Calculated properties

Within DFT-PBE, a (100) slab of ScInN2 (space group No. 12) (film 9.7 angstroms in thickness) is found to have a calculated E_gap of 0.00 eV.

Within HSE06@PBE, Al6PSb4As (space group Pm) is found to have a calculated E_gap of 1.18 eV.

Within DFT-PBEsol, a 2D slab of In4Te2SeS is found to have a calculated E_gap of 0.96 eV.

As measured, Pb0.8Sn0.2Te (alloy, Fm-3m) has a band gap of 0.21 eV (300 K, p-type, electrolyte contact, near-surface region, capacitance-voltage extrapolation). A (11-20) slab of Pb4SnTe5 (space group No. 166) (film 9.1 angstroms in thickness) was studied in hybrid DFT (HSE06), where its calculated E_gap equals 1.25 eV.

Experimentally, WTe2 (1T', 6-layer polytype) has a band gap of 0.06 eV (quantum spin Hall monolayer on bilayer graphene/6H-SiC, ARPES). Within HSEsol, 2H-WTe2 is found to have a calculated E_gap of 1.19 eV.

In the lab, MnGe (P213) shows a band gap of 0 eV (a metal, no gap). Within DFT-PBEsol, B20-type MnGe is found to have a calculated E_gap of 0.00 eV.

Li2CdGeO4 (space group C2221) was studied in HSE06@PBE, where its calculated E_gap equals 3.96 eV.

Within hybrid DFT (HSE06), CdHgTe2 (space group P-4m2) is found to have a calculated E_gap of 0.60 eV.

Experiment gives bulk GeO2 (rutile, P42/mnm) a band gap of 4.68 eV. Within DFT-PBEsol, a (100) slab of rutile GeO2 (film 11.1 angstroms in thickness) is found to have a calculated E_gap of 2.08 eV.

Zn6AlGa3O12 (space group No. 6) was studied in hybrid DFT (HSE06), where its calculated E_gap equals 2.75 eV.

Within r2SCAN+D3(BJ), a 2D slab of SnGeS4 (space group No. 10) (1 layer thick) is found to have a calculated E_gap of 1.22 eV.

Within hybrid DFT (HSE06), CsH2PO4 (space group P21/m) is found to have a calculated E_gap of 6.78 eV.